Computed values

ordered Sn0.1Si0.4Ge0.5 (space group R3m) (+0.8% [0001] uniaxial strain) was studied in DFT (PBEsol), where its mean atomic volume equals 22.7 Å³/atom.
Within PBE+D3(BJ), ordered PtS1.5Se0.5 (space group P3m1) is found to have a mean atomic volume of 19.1 Å³/atom.
WHfEuKO6 (space group F-43m) was studied in PET-OMat-S (machine-learned potential), where its mean atomic volume equals 13.6 Å³/atom.
MoTi2Hf3N6 (space group Pm) (-2.4% isotropic strain within the (010) plane) was studied in MACE-MPA-0 (machine-learned potential), where its mean atomic volume equals 10.5 Å³/atom.
V2TiSi2C5 (space group R3m) was studied in MS2, where its mean atomic volume equals 11.3 Å³/atom.
Within DFT (PBEsol), chalcopyrite magnesium silicon nitride (+0.8% [001] uniaxial strain) is found to have a mean atomic volume of 10.6 Å³/atom.
Experimentally, unstrained Bi2Te3 (R-3m) has a volume of 33.87 Å³/atom (diffraction). bismuth(III) telluride (space group R-3m) (+1.6% isotropic strain within the (0001) plane) was studied in DFT (LDA), where its mean atomic volume equals 33.6 Å³/atom.
Within rev-vdW-DF2, MgSnSTe (space group R3m) (-1% isotropic strain within the (0001) plane) is found to have a mean atomic volume of 25.3 Å³/atom.
Within SevenNet-l3i5 (machine-learned potential), Hf2NTe (space group Pmm2) (remark: doubtful: it relaxed to a cell whose proportions differ from the given one's by over 8%) is found to have a mean atomic volume of 18.0 Å³/atom.
Within SevenNet-0 (machine-learned potential), Ta2ScCs2O8 (space group P4/mmm) is found to have a mean atomic volume of 17.6 Å³/atom.
When ZnO (P63mc) is measured, the volume is 11.80 Å³/atom (diffraction). Within RPBE, body-centered tetragonal zinc(II) oxide is found to have a mean atomic volume of 13.5 Å³/atom.
BiSrNO2 (space group I4/mcm) was studied in DFT (PBE), where its mean atomic volume equals 16.1 Å³/atom.
AlGaIn2P4 (space group R3m) (+2.4% [11-20] uniaxial strain) was studied in DFT (PBE), where its mean atomic volume equals 23.8 Å³/atom.
ordered Nb0.5Ta0.5 (space group R-3m) was studied in PET-OMat-S (machine-learned potential), where its mean atomic volume equals 18.8 Å³/atom.
Within DFT (PBEsol), Pd3Co2Si10 (space group I4/mmm) (+1.6% isotropic strain within the (001) plane) is found to have a mean atomic volume of 14.4 Å³/atom.
CoCu (space group R-3m) (-1.5% uniaxial strain along [11-20]) was studied in DFT (PBE), where its mean atomic volume equals 11.4 Å³/atom.